- matlockite (PbFCl), +1.5% biaxial strain in the (001) plane: WC electron effective mass m* 0.45 m0
- CoNiGe2 (space group Pmc2_1), +1.5% biaxial strain in the (100) plane, other dimensions held: PBE ⟨dNN⟩ 2.363 Å, shortest center-to-vertex distance in the Co coordination polyhedron 2.356 Å, longest center-to-vertex distance in the Co coordination polyhedron 2.928 Å
- rock-salt YN, -1.6% uniaxial strain along [110]: PBEsol energy difference ΔE with respect to the unstrained lattice 3.750 meV atom⁻¹, applied uniaxial stress (σ > 0 for tension) -5.059 GPa
- Sn2CO6 (space group C222): SevenNet-0 (machine-learned potential) cell volume per atom 17.1 Å^3/atom
- FeCo2NiB4 (space group Amm2), +2.4% uniaxial strain along [001]: PBEsol longest center-to-vertex distance in the Fe coordination polyhedron 2.108 Å, mean ε_trans -0.744 %
- ZrSiC2 (space group P3m1), -1.6% biaxial strain in the (0001) plane: PBEsol cell volume per atom 12.8 Å^3/atom
- Pd3Ag (space group I4/mmm): EAM (force field) lowest optical phonon frequency at Γ (imaginary shown as negative) 127.5 cm⁻¹
- K2SeBr6 (space group Fm-3m), -0.5% uniaxial strain along [110]: rSCAN (remark: doubtful) hole conductivity effective mass (directional harmonic mean) 1.064 m0
- ZrCu5 (space group F-43m): PBEsol computed band gap 0.00 eV
- La2YLuO6 (space group P3m1): PBE cell volume per atom 14.8 Å^3/atom
- Rb2SiF6 (space group Fm-3m), +0.5% uniaxial strain along [111]: vdW-DF energy difference ΔE with respect to the unstrained lattice 0.024 meV atom⁻¹, applied uniaxial stress (σ > 0 for tension) 0.097 GPa
- TaMoSe3Te (space group P3m1): PBE+D3(BJ) density 8.214 g cm⁻³, ⟨dNN⟩ 2.597 Å, unit-cell edge length a 3.401 Å, lattice parameter c 12.94 Å, Ta-site bond length averaged over the 6 nearest neighbours 2.674 Å
- CoNiGeSi (space group Pm): MACE-MPA-0 (machine-learned potential) lowest optical phonon frequency at Γ (imaginary shown as negative) 129.9 cm⁻¹
- ordered HgS0.5Te0.5 (space group R3m), +0.75% uniaxial strain along [11-20]: SevenNet-0 (machine-learned potential) cell volume per atom 32.0 Å^3/atom
- MgAuGa (space group P-62m): r2SCAN computed band gap 0.00 eV
- SrAl2HfO6 (space group R32): PBEsol (remark: doubtful) hole conductivity effective mass (directional harmonic mean) 1.004 m0
- SmO (space group Fm-3m), at 12 GPa: PBEsol density of states within about 0.2 eV of the Fermi energy 3.469 states/eV per atom, average Fermi velocity 0.678 10⁵ m/s, spin polarization near the Fermi level 95.19 %, max. atomic spin moment ms 5.570 Bohr magnetons
- Bi2P2Te3 (space group R-3m): PBE (remark: doubtful) density of states within about 0.2 eV of the Fermi energy 0.161 states/eV per atom
- wurtzite HgSe: Stillinger-Weber (force field) bulk modulus 52 GPa; vs experiment: HgSe (zinc blende, F-43m): bulk modulus = 51.6 GPa (high-pressure elastic constant measurement)
- Zr2CN (space group R-3m): LDA density of states within about 0.2 eV of the Fermi energy 0.261 states/eV per atom, average Fermi velocity 7.970 10⁵ m/s
- orthorhombic OsB2 (space group Pmmn), at 4 GPa: r2SCAN longest center-to-vertex distance in the B coordination polyhedron 1.897 Å, volume change -1.195 %
- Rb2GeS3 (space group C2/m): PBEsol unit-cell edge length a 13.44 Å, unit-cell parameter b 6.831 Å, lattice parameter c 9.621 Å, density 3.131 g cm⁻³, ⟨dNN⟩ 2.568 Å, β angle of the conventional unit cell 125.3 deg
- SnGe9Si2 (space group P3m1), -2.4% biaxial strain in the (0001) plane: GFN1-xTB (tight binding) cell volume per atom 23.8 Å^3/atom
- Y2ScAlO6 (space group R-3): PBEsol lowest optical phonon frequency at Γ (imaginary shown as negative) 119.6 cm⁻¹, average high-frequency dielectric constant 4.508, mean long-wavelength refractive index 2.123, birefringence (ne − no) -0.130